{"compound": "Eu2CuH6", "space_group": "P-3m1, trigonal", "method": "MACE-MPA-0 (machine-learned potential)", "single-crystal elastic constant C44 [GPa]": 52.43, "ν_VRH": 0.218, "polycrystalline P-wave velocity [km/s]": 4.232, "transverse acoustic velocity v_T in polycrystalline form [km/s]": 2.541, "elastic-constant Debye temperature T_D [K]": 385.6}
{"compound": "strontium hexaboride", "space_group": "Pm-3m, cubic", "method": "PET-OMat-S (machine-learned potential)", "remark": "without LO-TO splitting", "highest Γ-point phonon frequency [cm^-1]": 1188}
{"compound": "Al3Cu4", "space_group": "I4/mmm, tetragonal", "system": "uniaxial ε_[001] = +1%, ε_⊥ = 0", "method": "AM05", "calculated VBM–CBM gap [eV]": 0.00, "observed": "unstrained Al3Cu4 (monoclinic): band gap 0 eV (metallic, no gap)"}
{"compound": "aluminum arsenate", "space_group": "P2_1, monoclinic", "method": "DFT (PBEsol)", "V/N [Å³ per atom]": 14.9, "observed": "AlAsO4 (P3121): volume 13.68 Å³/atom (diffraction)"}
{"compound": "Co2Pd3Mn4", "space_group": "C2/m", "method": "DFT (PBEsol)", "⟨d_NN⟩ (Mn site, 12-fold coordination) [Å]": 2.638}
{"compound": "WNi7", "space_group": "P-6m2, hexagonal", "method": "hybrid DFT (HSE06)", "remark": "doubtful: a missing or small moment may come from starting with too little spin, or none", "single-crystal elastic constant C44 [GPa]": 66.01}
{"compound": "CrRu2Ir6", "space_group": "C2/m, monoclinic", "system": "biaxially strained by +1.6% in the (001) plane", "method": "hybrid DFT (HSE06)", "density of states within about 0.2 eV of the Fermi energy [states/eV per atom]": 0.683}
{"compound": "molybdenum disulfide", "space_group": "P-6m2, hexagonal", "system": "at p = 2 GPa", "method": "rev-vdW-DF2", "E_onset (α = 10 μm⁻¹) [eV]": 1.958, "reflectance R at λ = 589 nm [%]": 44.86, "n(589 nm)": 4.955, "extinction coefficient κ (λ = 589 nm)": 0.695, "n(193 nm)": 1.425, "extinction coefficient κ (λ = 193 nm)": 2.234, "observed": "MoS2 (hexagonal, P63/mmc) at ambient pressure: refractive index 4.7 (at 589 nm, single value for anisotropic crystal)"}
{"compound": "Sc3Sn2N4", "space_group": "R-3m, rhombohedral", "method": "hybrid DFT (HSE06)", "calculated VBM–CBM gap [eV]": 0.00}
{"compound": "Mg4Pd3In", "space_group": "P4/mmm, tetragonal", "method": "LDA (VWN)", "density of states within about 0.2 eV of the Fermi energy [states/eV per atom]": 0.336}
{"compound": "YSi3", "space_group": "I4/mmm, tetragonal", "method": "TM", "calculated VBM–CBM gap [eV]": 0.00}
{"compound": "iron digermanide", "space_group": "P4/mmm, tetragonal", "system": "antiferromagnetic order between adjacent (110) planes", "method": "AM05", "density of states within about 0.4 eV of the Fermi energy [states/eV per atom]": 0.585, "maximum atom-resolved spin moment [μ_B]": 0.000, "observed": "FeGe2 (I4/mcm): ordered moment 1.2 μB (for Fe)"}
{"compound": "Ir2RhAl4", "space_group": "R-3m", "method": "PET-OMat-S (machine-learned potential)", "V/N [Å³ per atom]": 15.1}
{"compound": "In2Ga5As5Sb2", "space_group": "R3m", "system": "at 4 GPa", "method": "optPBE-vdW", "V/N [Å³ per atom]": 25.7}
{"compound": "Cs2K2CdAsP", "space_group": "R3m", "method": "DFT (r2SCAN)", "calculated VBM–CBM gap [eV]": 0.95}
{"compound": "MoRuCu", "space_group": "I4mm, tetragonal", "method": "AM05", "density of states within about 0.2 eV of the Fermi energy [states/eV per atom]": 0.887, "mean Fermi speed [10⁵ m/s]": 2.560}